Within r2SCAN meta-GGA, Ag2ZnSiO4 (space group Pc, monoclinic) (+0.5% uniaxial deformation along [001]) is found to have a calculated smallest direct gap of 1.148 eV. In the lab, Sr2Ta2O7 (Cmc21) shows a volume of 13.84 Å³/atom (diffraction). Sr2Ta2O7 (space group C2/m) was studied in DFT-LDA, where its volume equals 17.1 Å³ per atom. NiIr7 (space group Fm-3m) was studied in SevenNet-0 (machine-learned potential), where its formation energy equals 0.04 eV per atom. Within MACE-MPA-0 (machine-learned potential), AlPt (space group Pmma) (on the lattice of CoPt) is found to have a highest zone-centre vibration of the computed cell of 373.6 cm⁻¹. Within DFT (PBEsol), Al5N2As3 (space group Cm, monoclinic) is found to have a formation energy of -0.62 eV per atom. Within mBEEF, GdCo2Si2 (space group I4/mmm, tetragonal) is found to have a calculated band gap of 0.00 eV. Experiment gives unstrained GdTaO4 (P2/c) a volume of 12.61 Å³/atom (diffraction). GdTaO4 (space group P2/c, monoclinic) (under biaxial strain of -1% in the (001) plane) was studied in HSE06 hybrid DFT, where its volume equals 12.5 Å³ per atom. Within r2SCAN meta-GGA, Li4SrSb2 (space group R-3m) (+3% shear strain between [1-100] and [0001]) is found to have an energy relative to the unstrained cell of 1.356 meV/atom and a shear stress of 0.617 GPa. Within r2SCAN meta-GGA, Zr2MoAu (space group P4/mmm) is found to have a lowest optical phonon at the zone centre (negative if imaginary) of 101.3 cm⁻¹. Within HSE06 hybrid DFT, TaNb2Al (space group P4/mmm) is found to have a calculated band gap of 0.00 eV. Within PET-OMat-S (machine-learned potential), SrAu2ZnGa (space group I-4m2, tetragonal) is found to have a bulk modulus of 61 GPa. AlZn3P2 (space group C2/m, monoclinic) was studied in DFT (PBEsol), where its density of states within about 0.4 eV of the Fermi level equals 0.322 states/eV per atom, its highest zone-centre vibration of the computed cell equals 443.2 cm⁻¹ and its energy of mixing from Al2P and Zn2P in the P-3m1 structure equals 1.544 meV/atom. CoPdAgIn (space group Pmmm, orthorhombic) (fixed PtPdAgIn cell) was studied in HSE06 hybrid DFT, where its density of states within about 0.2 eV of the Fermi level equals 0.314 states/eV per atom, its spin polarisation near the Fermi level equals -1.45 % and its largest spin moment on one atom equals 2.062 μB. In experiments on Ga0.5Al0.5N (alloy, P63mc), the electron mobility is 33.6 cm²/(V s) (film, doped, 1.4e+18 carriers per cm³, 295 K, Hall mobility, van der Pauw Hall effect) and the electron mobility is 74 cm²/(V s) (film, 4.4e+18 carriers per cm³, n-type, Si-In co-doped). ordered Ga0.5Al0.5N (space group P4/mmm, tetragonal) was studied in PBEsol on HSE06 bands with spin–orbit coupling, where its electron mobility at 300 K (mean over directions) equals 1019 cm²/(V s), its electron mobility at 300 K (in the basal plane) equals 929.8 cm²/(V s) and its electron mobility at 300 K (along c) equals 1197 cm²/(V s). NaLi5Br2I4 (space group Cmmm, orthorhombic) was studied in r²SCAN+D3(BJ), where its mean electronic relative permittivity equals 3.483 and its long-wavelength refractive index (mean over directions) equals 1.866. Rb2In2PbSn (space group P4mm, tetragonal) (+3.6% [001]/[110] shear strain) was studied in r2SCAN meta-GGA, where its mean distance to the nearest neighbour equals 3.268 Å, its shortest distance from Rb to its first shell of neighbours equals 3.691 Å and its longest distance from Rb to its first shell of neighbours equals 4.107 Å.